First-principles data

VSnS3Te (No. 156) by r²SCAN+D3(BJ)+SOC → net magnetic moment 0.22 μB per atom
MgBe4S2Se3 (No. 44) by r2SCAN → static dielectric constant 7.8
TiMo2Sb (No. 131) by SevenNet-0 (machine-learned potential) (remark: without LO-TO splitting) → highest zone-center phonon frequency 318 cm⁻¹
NbTi2CN2 (No. 38) by HISS+SOC → density of states within about 0.2 eV of the Fermi level 0.301 states/eV per atom
CsNaAuBi (Ama2) by GW (G0W0@r²SCAN) → computed band gap 1.00 eV
In3Ga4P6As (No. 160), ε_biax = -1.5% in the (0001) plane by MACE-MPA-0+D3(BJ) (machine-learned potential) (remark: without LO-TO splitting) → highest zone-center phonon frequency 373 cm⁻¹
BaY (No. 194) by r²SCAN+SOC → density of states within about 0.2 eV of the Fermi level 1.634 states/eV per atom
GdGaO3 (No. 167) by PBEsol+SOC (remark: doubtful) → hole mass (harmonic mean over directions) 1.804 m_e
SbB3P2As2 (No. 156), at the lattice parameters of AlB3P2As2 by GFN1-xTB (tight binding) → density of states within about 0.2 eV of the Fermi level 0.310 states/eV per atom
CaTl2Br4 (No. 12) by SevenNet-l3i5 (machine-learned potential) → volume 36.0 Å³ per atom
SrMg2Sn2 (No. 139) by MACE-MPA-0 (machine-learned potential) → bulk modulus 35 GPa
CuGeF6 (No. 2), ε_biax = -1.5% in the (001) plane by r2SCAN → largest spin moment on one atom 0.818 μB, energy relative to the unstrained cell 0.821 meV/atom, mean in-plane stress, positive in tension -0.804 GPa
Mg3TeS2 (No. 36) by r2SCAN → density 2.843 g/cm³, mean distance to the nearest neighbour 2.511 Å, lattice constant a 12.65 Å, lattice constant b 7.246 Å, lattice constant c 6.743 Å, mean distance from Te to its 4 nearest neighbours 2.786 Å
InGaAlP3 (P63mc) by PBEsol → volume 21.9 Å³ per atom
Ba4BiTe2I (No. 139) by PET-OMAD-S (machine-learned potential) → bulk modulus 26 GPa
4H-SiC (P63mc), -1% biaxial strain in the (11-20) plane by GFN1-xTB (tight binding) → computed band gap 2.36 eV [experimental value: unstrained SiC (4H, P63mc): band gap = 3.26 eV (300 K)]
RaSrBr4 (No. 166) by PBEsol → static dielectric constant 8.5
In2Ga2AlSb5 (No. 119) by r2SCAN → formation energy -0.23 eV per atom
Be4Zn4S5Se3 (P3m1) by PBEsol (remark: without LO-TO splitting) → highest zone-center phonon frequency 618 cm⁻¹
Ta3TiCN3 (No. 99) by PBEsol (remark: without LO-TO splitting) → highest zone-center phonon frequency 656 cm⁻¹
YAuAgIn (No. 216) by r2SCAN → volume 20.9 Å³ per atom
TiTaCr4 (No. 216), +2% equibiaxial strain in (110), other strain components zero by r2SCAN → lowest optical phonon at the zone centre (negative if imaginary) 165.3 cm⁻¹
layered LiRhO2 by PET-MAD-S 1.6+D3(BJ) (machine-learned potential) → volume 9.2 Å³ per atom
Li2BaSbP (No. 107) by HSE06 → computed band gap 0.54 eV
rutile RuO2 by MS1 → volume 10.5 Å³ per atom [experimental value: volume = 10.45 Å³/atom (diffraction)]
Mg2V3O8 (No. 186), at the lattice parameters of Mg2Mo3O8 by PBEsol (remark: doubtful: the cells may differ in a second way, such as a distortion that only some of them made, so their differences needn't come from the stated change; without LO-TO splitting) → highest zone-center phonon frequency 708 cm⁻¹
BaSrMg (No. 74), at the lattice parameters of BaCaMg by vdW-DF2 → computed band gap 0.00 eV
SrYAgSe3 (No. 63) by HISS → volume 25.7 Å³ per atom
CsCl-type RhAl by LDA → volume 12.8 Å³ per atom
LiZn2GaO4 (I-42m) by PBEsol → elastic Debye temperature 430.9 K
KRbAl2Se4 (No. 6) by r2SCAN → mean electron effective mass 0.31 electron masses
Pb2GeO4 (P1) by LDA → volume 15.4 Å³ per atom